{"compound": "CdCuVO4", "space_group": "Cm", "method": "PET-OMat-S (machine-learned potential)", "lowest optical phonon at the zone centre (negative if imaginary) [cm⁻¹]": 73.31}
{"compound": "CSi6Sn", "space_group": "Pm", "system": "(100) plane strained biaxially by -1.5%", "method": "r²SCAN+rVV10", "energy relative to the unstrained cell [meV/atom]": 6.368, "mean in-plane stress, positive in tension [GPa]": -3.767}
{"compound": "Mo3Nb3RhRu", "space_group": "Pmm2", "method": "PBEsol", "bulk modulus [GPa]": 253}
{"compound": "B2GaO3S3Sr", "space_group": "P1", "method": "TM", "density of states within about 0.4 eV of the Fermi level [states/eV per atom]": 0.187}
{"compound": "ordered Hf1.5Ti1.5In", "space_group": "C222", "method": "vdW-DF3-opt1", "energy of formation [eV per atom]": -0.13}
{"compound": "Cu5Ga", "space_group": "Cmmm", "method": "PBEsol+D3(BJ)", "remark": "doubtful: it includes the strain energy of another functional's geometry", "energy of formation [eV per atom]": -0.07}
{"compound": "Ni8Sn", "space_group": "I4/mmm", "system": "-3% biaxial strain in the (001) plane", "method": "SevenNet-l3i5 (machine-learned potential)", "energy relative to the unstrained cell [meV/atom]": 14.73, "mean in-plane stress, positive in tension [GPa]": -7.213}
{"compound": "AlPSSe3", "space_group": "P1", "method": "HSE06", "mean electron mass [electron masses]": 0.68}
{"compound": "Al2Mo", "space_group": "Cmmm", "method": "HSE06", "volume [Å³ per atom]": 15.0}
{"compound": "ordered Si0.5Ge0.5", "space_group": "Pmna", "method": "HSE06", "computed band gap [eV]": 0.96, "experiment": "Si0.5Ge0.5 (alloy, amorphous): optical gap 1.43 eV (film, hydrogenated a-Si,Ge:H, about 50 at.% Ge, magnetron sputtered, Tauc plot)"}
{"compound": "Be2MgP2", "space_group": "P-3m1", "method": "r2SCAN", "shear modulus (Hill average) [GPa]": 64.56, "Young's modulus (Hill average) [GPa]": 157.8, "elastic constant C11 [GPa]": 209.3, "elastic constant C12 [GPa]": 44.58, "elastic constant C13 [GPa]": 37.92}
{"compound": "YGaTe2", "space_group": "Amm2", "method": "HSE06", "energy of formation [eV per atom]": -1.14}
{"compound": "4H-CSi", "space_group": "P6_3mc", "system": "pressurized to 2.5 GPa", "method": "PET-OMAD-S (machine-learned potential)", "volume [Å³ per atom]": 10.2, "experiment": "CSi (R3m) at ambient pressure: volume 10.33 Å³/atom (diffraction)"}
{"compound": "CF3Hf4", "space_group": "Pm-3m", "method": "LDA", "volume [Å³ per atom]": 12.7}
{"compound": "AlKS2", "space_group": "R-3m", "method": "r2SCAN", "energy of formation [eV per atom]": -1.37}
{"compound": "ordered Ti2P0.5As0.5Bi", "space_group": "P2/m", "method": "PBEsol", "energy of formation [eV per atom]": -0.66}